r2SCAN+SOC predicts that CuCa2Sr (space group P4mm) has an atomic volume of 34.4 Å^3/atom.

AM05 gives CuAg2 (space group I4/mcm) an atomic volume of 15.3 Å^3/atom.

DFT (PBEsol) predicts that Al2Co2Ta (space group Fmmm) has an atomic volume of 13.2 Å^3/atom.

PET-OMat-S (machine-learned potential) gives Rb3Cr3TeS5 (space group Cm) an atomic volume of 23.5 Å^3/atom.

PET-OMAD-S (machine-learned potential) gives Ir2Cu5 (space group C2/m) an atomic volume of 12.3 Å^3/atom.

HSE06 hybrid DFT gives Rb2IBrF2 (space group Cmcm) an atomic volume of 29.6 Å^3/atom.

r2SCAN meta-GGA predicts that GaZnPdSr (space group R3m) has an atomic volume of 22.8 Å^3/atom.

r2SCAN meta-GGA gives Si (silicon) (space group C2/m) (+4.5% isotropic strain within the (001) plane) an atomic volume of 22.2 Å^3/atom. Experimentally, unstrained Si (Fd-3m) has a volume of 20.02 Å³/atom (diffraction).